Computed values

[r2SCAN+U] GaAl2CrO6 [R3]: maximum on-site magnetic moment = 2.41 μ_B, ferromagnetic stabilization energy relative to the lowest competing magnetic order = -36 meV per magnetic atom
[r²SCAN] BeMnNb [No. 189]: maximum on-site magnetic moment = 2.66 μ_B, saturation magnetic polarisation Js = 0.53 T, absolute DOS spin polarization at EF = 46 %, ferromagnetic stabilization energy relative to the lowest competing magnetic order = 145 meV per magnetic atom
[r2SCAN+U+rVV10] VF4 [Fdd2]: maximum on-site magnetic moment = 0.75 μ_B, saturation magnetic polarisation Js = 0.20 T, ferromagnetic stabilization energy relative to the lowest competing magnetic order = 3 meV per magnetic atom
[r2SCAN+U] Mn3LiO4 [No. 71] (remark: the magnetic order is undecided): maximum on-site magnetic moment = 4.07 μ_B, saturation magnetic polarisation Js = 0.00 T, absolute DOS spin polarization at EF = 0.0 %, ferromagnetic stabilization energy relative to the lowest competing magnetic order = -43 meV per magnetic atom
[r²SCAN] MoNbFeO7 [No. 173]: maximum on-site magnetic moment = 3.65 μ_B, saturation magnetic polarisation Js = 0.00 T, ferromagnetic stabilization energy relative to the lowest competing magnetic order = -19 meV per magnetic atom
[r2SCAN+U] HfMnSr2O6 [No. 87]: maximum on-site magnetic moment = 2.57 μ_B, saturation magnetic polarisation Js = 0.00 T, ferromagnetic stabilization energy relative to the lowest competing magnetic order = -13 meV per magnetic atom
[r2SCAN+U] MnCsCl3 [No. 166]: maximum on-site magnetic moment = 4.49 μ_B, saturation magnetic polarisation Js = 0.00 T, ferromagnetic stabilization energy relative to the lowest competing magnetic order = -24 meV per magnetic atom
[r2SCAN+rVV10] CuFeO3H2F [No. 4]: maximum on-site magnetic moment = 3.69 μ_B, saturation magnetic polarisation Js = 0.00 T, ferromagnetic stabilization energy relative to the lowest competing magnetic order = -40.3 meV per magnetic atom
[r2SCAN+U+rVV10] MgMnBrCl3 [Cc]: maximum on-site magnetic moment = 4.46 μ_B, saturation magnetic polarisation Js = 0.00 T, ferromagnetic stabilization energy relative to the lowest competing magnetic order = -17 meV per magnetic atom
[r²SCAN] Na9Ir2O9 [P-1]: maximum on-site magnetic moment = 1.24 μ_B, saturation magnetic polarisation Js = 0.00 T, ferromagnetic stabilization energy relative to the lowest competing magnetic order = -6 meV per magnetic atom
[r²SCAN] V2ClF5 [No. 44]: maximum on-site magnetic moment = 1.52 μ_B, saturation magnetic polarisation Js = 0.00 T, ferromagnetic stabilization energy relative to the lowest competing magnetic order = -4 meV per magnetic atom
[r2SCAN+U] MnK2F4 [No. 139]: maximum on-site magnetic moment = 4.22 μ_B, saturation magnetic polarisation Js = 0.00 T, ferromagnetic stabilization energy relative to the lowest competing magnetic order = -25 meV per magnetic atom; vs expt.: ordered moment 4.54 μB (K2NiF4 type, single crystal, for Mn, 4.2 K, neutron scattering)
[r²SCAN] GaRhMnV [No. 119]: maximum on-site magnetic moment = 3.33 μ_B, saturation magnetic polarisation Js = 0.34 T, absolute DOS spin polarization at EF = 43 %
[r²SCAN] Mn2LiTeO6 [No. 34]: maximum on-site magnetic moment = 3.98 μ_B, saturation magnetic polarisation Js = 0.00 T, ferromagnetic stabilization energy relative to the lowest competing magnetic order = -7 meV per magnetic atom
[r2SCAN+U] FeCsO2 [No. 46]: maximum on-site magnetic moment = 3.66 μ_B, ferromagnetic stabilization energy relative to the lowest competing magnetic order = -356 meV per magnetic atom; vs expt.: FeCsO2 (Pbca): ordered moment 3.9 μB (for Fe, neutron powder diffraction)
[r²SCAN] FeAsTe [No. 14]: maximum on-site magnetic moment = 0.97 μ_B, saturation magnetic polarisation Js = 0.00 T, ferromagnetic stabilization energy relative to the lowest competing magnetic order = -33 meV per magnetic atom
[r2SCAN+rVV10] Zn2Mn2LiP3 [No. 156]: maximum on-site magnetic moment = 3.89 μ_B, saturation magnetic polarisation Js = 0.00 T, ferromagnetic stabilization energy relative to the lowest competing magnetic order = -316 meV per magnetic atom
[GGA-PBE] NiAgF4 [No. 2]: maximum on-site magnetic moment = 1.34 μ_B, saturation magnetic polarisation Js = 0.07 T, absolute DOS spin polarization at EF = 0.0 %, ferromagnetic stabilization energy relative to the lowest competing magnetic order = -42 meV per magnetic atom
[r²SCAN] BiMn2Sr2As3 [No. 59]: maximum on-site magnetic moment = 3.98 μ_B, saturation magnetic polarisation Js = 0.00 T, ferromagnetic stabilization energy relative to the lowest competing magnetic order = -410 meV per magnetic atom
[r2SCAN+rVV10] TcCr2Li4O7 [No. 1] (remark: the magnetic order is undecided): maximum on-site magnetic moment = 2.33 μ_B, saturation magnetic polarisation Js = 0.29 T, ferromagnetic stabilization energy relative to the lowest competing magnetic order = -119 meV per magnetic atom
[HSE] TcNbSrKO6 [No. 216]: maximum on-site magnetic moment = 1.64 μ_B, saturation magnetic polarisation Js = 0.00 T, ferromagnetic stabilization energy relative to the lowest competing magnetic order = -104 meV per magnetic atom
[r²SCAN] PbZrCo2 [No. 225]: maximum on-site magnetic moment = 1.27 μ_B, saturation magnetic polarisation Js = 0.36 T, absolute DOS spin polarization at EF = 89 %, ferromagnetic stabilization energy relative to the lowest competing magnetic order = 109 meV per magnetic atom
[r²SCAN] Mn3Co3B2 [Amm2]: maximum on-site magnetic moment = 3.39 μ_B, saturation magnetic polarisation Js = 1.99 T, absolute DOS spin polarization at EF = 1 %, ferromagnetic stabilization energy relative to the lowest competing magnetic order = 40 meV per magnetic atom
[r2SCAN+U] Mn5O10H2 [No. 8]: maximum on-site magnetic moment = 3.33 μ_B, saturation magnetic polarisation Js = 0.23 T, ferromagnetic stabilization energy relative to the lowest competing magnetic order = -18 meV per magnetic atom
[GGA-PBE] Mn2La3As2F7 [No. 44]: maximum on-site magnetic moment = 3.52 μ_B, saturation magnetic polarisation Js = 0.00 T, ferromagnetic stabilization energy relative to the lowest competing magnetic order = -336 meV per magnetic atom
[GGA-PBE] TiGd4O4Se4 [No. 12]: maximum on-site magnetic moment = 6.77 μ_B, saturation magnetic polarisation Js = 0.00 T
[r2SCAN+U] infinite-layer FeSrO2: maximum on-site magnetic moment = 3.38 μ_B, saturation magnetic polarisation Js = 0.00 T, ferromagnetic stabilization energy relative to the lowest competing magnetic order = -129.9 meV per magnetic atom; vs expt.: ordered moment 3.6 μB (for Fe, 10 K, neutron powder diffraction)
[HSE] cubic FeAgCs2Cl6: maximum on-site magnetic moment = 4.10 μ_B, saturation magnetic polarisation Js = 0.00 T, ferromagnetic stabilization energy relative to the lowest competing magnetic order = -23 meV per magnetic atom; vs expt.: ordered moment 3.5 μB (for Fe, 1.5 K, neutron powder diffraction)
[r²SCAN] CoFe2Se4 [P2/c]: maximum on-site magnetic moment = 3.25 μ_B, saturation magnetic polarisation Js = 0.00 T, absolute DOS spin polarization at EF = 0.0 %
[GGA-PBE] MgEu [No. 221]: maximum on-site magnetic moment = 6.93 μ_B, saturation magnetic polarisation Js = 0.00 T, absolute DOS spin polarization at EF = 0.0 %, ferromagnetic stabilization energy relative to the lowest competing magnetic order = -34 meV per magnetic atom
[r²SCAN] Mn3K2S4 [No. 12]: maximum on-site magnetic moment = 4.02 μ_B, saturation magnetic polarisation Js = 0.00 T, ferromagnetic stabilization energy relative to the lowest competing magnetic order = -300 meV per magnetic atom
[r2SCAN+rVV10] ReNaK2H6 [No. 225]: maximum on-site magnetic moment = 0.70 μ_B, saturation magnetic polarisation Js = 0.00 T, ferromagnetic stabilization energy relative to the lowest competing magnetic order = -152 meV per magnetic atom